First-principles data

Calculations on Ge2Sb2SeTe4 [Cm] with HSEsol (remark: doubtful: the gap is so narrow that the bands may be crossed or inverted) yield a computed Eg^dir of 0.105 eV. Experiment gives Ge2Sb2SeTe4 (alloy, R-3m) a band gap of 0.59 eV (film, FTIR reflectance and ellipsometry).
Calculations on a sheet of platinum diselenide with GFN1-xTB (tight binding) yield a computed Eg^dir of 1.243 eV.
With HSE06@PBE, we obtain for Y2GeSiO7 [Cm] (uniaxially strained by -0.75% along [001]) a computed Eg^dir of 6.161 eV.
Calculations on SrCaZr2O6 [P4/mmm] with DFT-HSE06 yield a computed Eg^dir of 5.275 eV.
With PBEsol0, we obtain for GaAl2As3 [P3m1] a computed Eg^dir of 2.261 eV.
Calculations on InScO3 [P63/mmc] with DFT-PBEsol yield a computed Eg^dir of 2.393 eV.
Calculations on stishovite (silica) [P42/mnm] (applied [110]–[001] shear of +2.25%) with GW (G0W0 from PBE) yield a computed Eg^dir of 7.844 eV. As measured, unstrained SiO2 (P42/mnm) has an optical gap of 8.75 eV (single crystal, 290 K, optical absorption threshold).
Calculations on MgSn3O4 [P4mm] with r2SCAN+rVV10 yield a computed Eg^dir of 2.003 eV.
Calculations on Mg5ZnO6 [P31m] with HSE06@PBE yield a computed Eg^dir of 4.560 eV.
With LAK, we obtain for a sheet of Mg2PBr a computed Eg^dir of 1.268 eV.
Calculations on indium monosulfide [P63/mmc] with r2SCAN+D3(BJ)-ATM yield a computed Eg^dir of 1.275 eV. Experimentally, InS (orthorhombic, Pnnm) has a smallest direct gap of 2.58 eV (single crystal, 10 K, optical absorption).
With GFN1-xTB (tight binding), we obtain for AlB3P4 [P-43m] (uniaxially strained by +1.5% along [111]) a computed Eg^dir of 0.442 eV.